LAK gives InBPSb (P3m1) a formation energy from the elements of 0.03 eV/atom.
WC predicts that rhombohedral CuAuTe$_{2}$ (R$\bar{3}$m) has a formation energy from the elements of 0.13 eV/atom.
DFT (PBEsol) predicts that hexagonal SrGa$_{2}$ (P6/mmm) has an elastic stiffness coefficient c$_{13}$ of 21.96 GPa, an elastic stiffness coefficient c$_{33}$ of 66.42 GPa, an elastic stiffness coefficient c$_{44}$ of 29.34 GPa, a melting temperature T$_{m}$ of 1201 K, a VRH Poisson's ratio of 0.206 and a longitudinal sound velocity v$_{l}$ (polycrystalline) of 4.291 km/s. As measured, it has a melting point of 1316 K (polycrystal, DSC in sealed Nb ampoule).
PET-OMat-S (machine-learned potential) gives Ge4Si (Imma) (+1.5% biaxial strain in the (001) plane) a volume per atom of 23.5 Å3/atom.
PET-OMat-S (machine-learned potential) gives tetragonal Ca$_{2}$MnVO$_{6}$ (P4/mmm) a compression modulus of 155 GPa.
DFT (PBEsol) predicts that B20 MnSi has an a-axis lattice constant of 4.485 Å, a D$_{calc}$ of 6.112 g cm⁻³ and a mean NN distance of 2.268 Å. Experimentally, it has a = 4.559 Å (B20, polycrystal, XRD Rietveld refinement) and a density of 5.9 g/cm³ (288 K).
WC gives rhombohedral Bi$_{2}$RuFeO$_{6}$ (R3) a magnetic moment per atom of 0.39 μB/atom.
PET-MAD-S 1.6+D3(BJ) (machine-learned potential) gives wurtzite AlSb (-2.25% biaxial strain in the (10-10) plane) an E(ε) − E(0) of 9.783 meV atom⁻¹ and an average in-plane stress (tensile positive) of -2.486 GPa.